First-principles data

Calculations on AgCd2InS4 (space group Cm) with DFT (r2SCAN) yield a volume of 25.0 Å³ per atom. With DFT (r2SCAN), we obtain for the (010) surface of Sc3AuN (space group Imma) a surface energy of 1.54 J/m². Experiment gives CuS0.5O2.5 (alloy, C2/m) a saturation moment per atom of 0.0575 μB (along b, 1.5 K, neutron diffraction). Calculations on dolerophanite (Cu₂O₅S) with DFT (r2SCAN) yield a net moment of 0.00 μB per atom. Calculations on ScBiO₄ (space group P2/c, monoclinic) with hybrid DFT (HSE06) yield a calculated least direct gap of 2.59 eV and a calculated band gap with spin-orbit coupling of 2.61 eV. Calculations on Pr₂CaTe₄ (space group I-42d, tetragonal) with r2SCAN+rVV10 yield a density of 6.30 g/cm³ and an energy above competing phases of 29 meV/atom. Calculations on CuAlTeS (space group Cc) with DFT (r2SCAN) yield a bulk modulus of 69 GPa. With hybrid DFT (HSE06), we obtain for Li32RuTa31O64 (space group Amm2) a calculated band gap of 1.17 eV. With r2SCAN+rVV10, we obtain for InHg₂Sb₅ (space group Cm, monoclinic) a net moment of 0.00 μB per atom. Calculations on HfZn₂O₄ (space group P4₁22, tetragonal) with DFT (r2SCAN) yield a density of 7.56 g/cm³, an energy above competing phases of 77 meV/atom and a cohesive energy of 5.44 eV/atom. With hybrid DFT (HSE06), we obtain for WSn₃Ag₈Te₄S₈ (space group Cm, monoclinic) a calculated band gap of 0.52 eV. Calculations on an OsNbTi(151) slab (space group Cmcm, orthorhombic) with DFT (r2SCAN) yield a work function of 4.16 eV. In the lab, Mg0.5Zn0.5O (alloy) shows a band gap of 4.5 eV (film). In the lab, Mg0.5Zn0.5O (alloy, P63mc) shows a band gap of 4.5 eV (film). Calculations on ordered Mg₀.₅Zn₀.₅O (space group P3m1, trigonal) with QSGW with the vertex yield a band gap by QSGW with the vertex of 5.24 eV and a least direct gap by QSGW with the vertex of 5.24 eV. Calculations on the (010) surface of Zr4BN3 (space group Cmmm) with DFT (r2SCAN) yield an adsorption energy of whole H2 in r2SCAN of -0.17 eV. With the study of a defect in DD-RSH-CAM (with r2SCAN+rVV10's lattice and size correction), we obtain for a germanium dopant on a bismuth site in guanajuatite (Bi₂Se₃) a defect's donor level by DD-RSH-CAM, below the conduction-band bottom of 0.82 eV, a defect's acceptor level by DD-RSH-CAM, above the valence-band top of 0.75 eV and a defect's deepest level by DD-RSH-CAM, from the nearer band edge of 0.75 eV. Calculations on ordered Hg₀.₁₂₅Zn₀.₈₇₅InPS (space group P1, triclinic) with hybrid DFT (HSE06) yield a calculated band gap of 1.56 eV. Calculations on Bi₂SrO₆ (space group P-31m, trigonal) (start: r²SCAN) with G0W0 from r2SCAN yield a least direct gap by G0W0 from r2SCAN of 3.33 eV and an excess of the least direct gap over the band gap by G0W0 from r2SCAN of 0.22 eV. With r2SCAN+rVV10, we obtain for a BiRhCa(101) slab (space group Pnma, orthorhombic) a work function of 3.22 eV. Calculations on ZrNbGa (space group P63/mmc) with DFT (r2SCAN) yield a bulk modulus of 142 GPa. With the study of a defect (r2SCAN+rVV10, against HSE06's band edges), we obtain for a hydrogen interstitial in Ag₃SbSe₂S₂ (space group C2, monoclinic) a defect's formation energy in mid-gap, under the growth that favours it of 1.03 eV. In the lab, MnB2 (P6/mmm) shows a bulk modulus of 169.9 GPa (powder, X-ray diffraction in a diamond anvil cell). Calculations on ReB2-type MnB₂ (space group P6₃/mmc, hexagonal) with DFT (r2SCAN) yield a bulk modulus of 261 GPa. With the study of adsorption in HSE06 (starting from r2SCAN's structures), we obtain for a CrTiC₂(10-14) slab (space group R-3m, rhombohedral) an adsorption energy of O by HSE06 of -0.033 eV. With DFT (r2SCAN), we obtain for Ga₆CuPd₂ (space group P-3m1, trigonal) a shear modulus of 26 GPa and a Young's modulus of 73 GPa. With derived from HSE06, and from the study of self-trapping (r2SCAN, with the carrier's self-interaction removed), with any spin-orbit correction, we obtain for Ga₂SrO₄ (space group P2₁/c, monoclinic) a calculated band gap, with any spin-orbit shift, less the depth of the self-trapped hole's level of 2.05 eV. With revTPSS, we obtain for ScHf6N8 (space group Fm-3m) a volume of 12.0 Å³ per atom.